First-principles data

tetragonal LaAu₄ (space group I4/mmm, tetragonal); HSE; density of states N(E) averaged over approximately EF ± 0.2 eV: 0.307 states/eV per atom
orthorhombic La₂Br₄ICl (space group Amm2, orthorhombic), under +2.4% shear between [010] and [100]; MS1; calculated Eg^dir: 3.049 eV
rhombohedral ordered In₀.₂Al₀.₈N (space group R-3m, rhombohedral), under biaxial strain of +1.6% in the (0001) plane; mTASK; calculated band-gap energy: 4.17 eV; vs measured: In0.2Al0.8N (alloy, P63mc): band gap = 4.24 eV (film, along c, 300 K, spectroscopic ellipsometry)
cubic ordered Mg₀.₅Zn₀.₅Pt₃ (space group Fm-3m, cubic); GGA-PBEsol; V/N: 14.7 Å^3/atom
tetragonal MnIrGa (space group I4mm, tetragonal), lattice fixed to that of MnCoGa; r²SCAN; magnetic moment: 1.45 Bohr magnetons per atom
Nb3Co2In3 (space group P-62m); MACE-MPA-0 (machine-learned potential); elastic stiffness c44: 60.40 GPa; ν_VRH: 0.345; longitudinal acoustic velocity (polycrystalline average): 4.798 km/s; vt (polycrystal): 2.334 km/s; Debye temperature from elastic wave velocities: 302.4 K
Pt3Cd (space group Pm-3m); OFR2; calculated band-gap energy: 0.00 eV
tetragonal Ni₂AuGa (space group P4/mmm, tetragonal), under biaxial strain of +2.4% in the (001) plane; GGA-PBEsol; lowest ω_opt(Γ) (< 0 if imaginary): 89.03 1/cm